Computed values

cubic Sb (antimony) (space group Pm-3m, no. 221), at p = 1.5 GPa by PET-MAD-S 1.6 (machine-learned potential) → volume per atom 28.5 Å3/atom [expt.: Sb (Pm-3m) at ambient pressure: volume = 31.55 Å³/atom (diffraction)]
hexagonal cobalt niobium sulfide CoNb3S6 (space group P6322, no. 182), biaxially strained by +3% in the (0001) plane by SevenNet-0 (machine-learned potential) → volume per atom 17.8 Å3/atom
rhombohedral ordered Mg0.2Zn0.8O (space group R3m, no. 160), biaxially strained by +0.5% in the (0001) plane by SevenNet-0 (machine-learned potential) → volume per atom 12.5 Å3/atom
hexagonal Co-Pd compound Co5Pd3 (space group P-6m2, no. 187) by PET-OMat-S (machine-learned potential) → volume per atom 12.7 Å3/atom
rhombohedral Ni-Pt compound NiPt (space group R-3m, no. 166) by SevenNet-0 (machine-learned potential) → volume per atom 13.5 Å3/atom
Cr3MnSe4 (space group P2/m), +2.4% uniaxial strain along [100] by DFT-PBEsol → volume per atom 16.6 Å3/atom
cubic platinum palladium silicide PtPdSi (space group F-43m, no. 216) by DFT-PBEsol → volume per atom 15.2 Å3/atom
orthorhombic sodium hydroxide by PBE+D3 → volume per atom 10.4 Å3/atom [expt.: NaOH (P21/m): volume = 10.98 Å³/atom (diffraction)]
ZnSnPAs (space group Pmm2), +1% uniaxial strain along [010] by DFT-PBE → volume per atom 24.8 Å3/atom
rhombohedral platinum cobalt oxide PtCoO2 (space group R-3m, no. 166), at p = 6 GPa by DFT-PBEsol → volume per atom 9.9 Å3/atom
tetragonal lithium magnesium manganese oxide LiMg6MnO8 (space group P4/mmm, no. 123), biaxially strained by +2% in the (100) plane by PET-OMat-S (machine-learned potential) → volume per atom 9.8 Å3/atom
rhombohedral hafnium carbide Hf8C5 (space group R-3m, no. 166) by SevenNet-0 (machine-learned potential) → volume per atom 15.3 Å3/atom
trigonal indium gallium phosphide In2GaP3 (space group P3m1, no. 156) by PBE+D3 → volume per atom 24.3 Å3/atom
hexagonal zinc indium gallium oxide Zn4InGaO7 (space group P63/mmc, no. 194) by DFT-r2SCAN → volume per atom 11.8 Å3/atom
β-cobalt aluminide, at p = 10 GPa by DFT (LDA) → volume per atom 10.5 Å3/atom
rock-salt lanthanum phosphide by DFT-PBE → volume per atom 27.7 Å3/atom [expt.: volume = 27.34 Å³/atom (diffraction)]
tetragonal sodium arsenide NaAs (space group P4/mmm, no. 123) by DFT-PBEsol → volume per atom 19.7 Å3/atom
Mo2S3Te (space group P3m1), -0.75% uniaxial strain along [0001] by PBE+D3(BJ) → volume per atom 18.6 Å3/atom
beta-LiAl (space group Fd-3m), +2% biaxial strain in the (111) plane by DFT-PBE → volume per atom 16.7 Å3/atom
cubic Mo-Ag compound MoAg (space group Pm-3m, no. 221) by EAM (force field) → volume per atom 16.4 Å3/atom
monoclinic calcium vanadium nitride Ca2VN3 (space group C2/c, no. 15), at p = 2 GPa by MACE-MPA-0 (machine-learned potential) → volume per atom 13.9 Å3/atom [expt.: Ca2VN3 (C2/c) at ambient pressure: volume = 14.09 Å³/atom (293 K, diffraction)]
tetragonal ordered SrTi0.5Zr0.5O3 (space group P4mm, no. 99) by rigid-ion Morse (force field) (remark: doubtful) → volume per atom 13.2 Å3/atom
tetragonal Mn-Fe-Co-Ni compound MnFeCo3Ni3 (space group P4mm, no. 99) by DFT-PBEsol → volume per atom 10.6 Å3/atom
orthorhombic gallium indium arsenide GaIn5As6 (space group Pmm2, no. 25) by DFT-PBEsol → volume per atom 27.3 Å3/atom
R8 silicon by DFT-r2SCAN → volume per atom 18.1 Å3/atom [expt.: Si (Fd-3m): volume = 20.02 Å³/atom (298 K, diffraction)]
TiSi2O6 (space group C222) by SevenNet-l3i5 (machine-learned potential) → volume per atom 16.0 Å3/atom
cubic Pt-Mg compound PtMg2 (space group Fm-3m, no. 225) by DFT-PBE → volume per atom 20.6 Å3/atom
orthorhombic ordered Ga0.5Al0.5Sb0.75As0.25 (space group Fmm2, no. 42) by DFT-PBE → volume per atom 28.4 Å3/atom
monoclinic Ta-W-Mo compound TaW2Mo (space group P2/m, no. 10) by MACE-MPA-0 (machine-learned potential) → volume per atom 16.5 Å3/atom
tetragonal SnHgSTe (space group P4/mmm, no. 123) by DFT-PBE → volume per atom 27.5 Å3/atom
tetragonal tin vanadium germanide SnVGe2 (space group P-4m2, no. 115) by PET-OMat-S (machine-learned potential) → volume per atom 26.5 Å3/atom
columbite titania, biaxially strained by -1.5% in the (001) plane by DFT-PBEsol → volume per atom 10.0 Å3/atom [expt.: unstrained TiO2 (P42/mnm): volume = 10.38 Å³/atom (diffraction)]